Calculated properties

MACE-MPA-0 (machine-learned potential) gives PtMo3S4Te4 (space group R3m) a compression modulus of 54 GPa.
WC gives Ag2LiSbS4 (space group I-42m) a compression modulus of 45 GPa.
DFT (r2SCAN) predicts that Sr2AuIn (space group Amm2) has a compression modulus of 33 GPa.
DFT-PBEsol gives cesium sodium arsenide (CsNa2As) (space group Fm-3m) a compression modulus of 21 GPa.
DFT (r2SCAN) gives zirconium cadmium nitride (Zr2CdN) (space group Cmcm) a compression modulus of 133 GPa.
PET-OMat-S+D3(BJ) (machine-learned potential) predicts that ScAs3Se4Te2 (space group Cm) has a compression modulus of 34 GPa.
SevenNet-l3i5 (machine-learned potential) gives calcium rhodium carbide (CaRhC) (space group P4_2/mmc) (remark: doubtful: it relaxed to a cell whose proportions differ from the given one's by over 8%) a compression modulus of 93 GPa.
DFT (r2SCAN) predicts that the Pd-Al-Pb compound Pd2AlPb3 (space group Fmm2) has a compression modulus of 71 GPa.
DFT (r2SCAN) predicts that copper rhenium oxide (CuReO4) (space group I4_1cd) has a compression modulus of 45 GPa. As measured, CuReO4 (I41cd) has a bulk modulus of 26 GPa (295 K, synchrotron X-ray diffraction in a diamond anvil cell with helium).
MACE-MPA-0 (machine-learned potential) gives the Cr-Ni-Pb compound CrNi6Pb (space group P4/mmm) a compression modulus of 162 GPa.
DFT (r2SCAN) predicts that strontium magnesium silver antimonide (Sr3Mg2Ag2Sb4) (space group P-3m1) has a compression modulus of 45 GPa.
DFT (r2SCAN) predicts that gold bismuth arsenide (AuBiAs) (space group P2_13) has a compression modulus of 84 GPa.